Sb2O5 (space group P21/c), at 10 GPa; r²SCAN+rVV10; volume per atom: 10.7 Å3/atom; vs experiment: Sb2O5 (C2/c) at ambient pressure: volume 11.37 Å³/atom (diffraction)
alpha-titanium (space group P6₃/mmc, No. 194), at a pressure of 12 GPa; PBEsol; volume per atom: 15.2 Å3/atom; vs experiment: Ti (P63/mmc) at ambient pressure: volume 17.64 Å³/atom (diffraction)